{"formula": "tetragonal dimanganese antimonide", "measured": "saturation moment per atom = 0.624 μB (Cu2Sb (C38) type, extrapolated to 0 K, magnetization)", "xc": "r²SCAN+rVV10", "net magnetic moment μ [Bohr magnetons per atom]": 0.31}
{"formula": "inverse spinel iron orthotitanate", "sg": "Imma", "measured": "Fe2TiO4 (spinel, Fd-3m): saturation moment per atom = 0.0514 μB", "xc": "revPBE+D3", "remark": "D3 may have made this false", "net magnetic moment μ [Bohr magnetons per atom]": 0.02}
{"formula": "CsGdHgSe3", "sg": "Cmcm", "xc": "r2SCAN meta-GGA", "net magnetic moment μ [Bohr magnetons per atom]": 1.17}
{"formula": "YbB6 (ytterbium hexaboride)", "sg": "Pm-3m", "xc": "r²SCANh", "net magnetic moment μ [Bohr magnetons per atom]": 0.00}
{"formula": "full-Heusler Rh2MnGe", "measured": "net moment = 1.16 μB/atom", "xc": "vdW-DF-cx", "remark": "in its own antiferromagnetic order", "net magnetic moment μ [Bohr magnetons per atom]": 0.00}
{"formula": "TiCoSn", "sg": "F-43m", "measured": "saturation moment per atom = 0.119 μB (C1_b half-Heusler)", "xc": "HSE06 hybrid DFT", "net magnetic moment μ [Bohr magnetons per atom]": 0.31}
{"formula": "Ni2ZrAl", "sg": "Fm-3m", "xc": "B3LYP", "net magnetic moment μ [Bohr magnetons per atom]": 0.00}
{"formula": "FeSO4 (ferrous sulfate)", "sg": "Pnma", "xc": "BEEF-vdW", "remark": "in its own antiferromagnetic order", "net magnetic moment μ [Bohr magnetons per atom]": 0.00}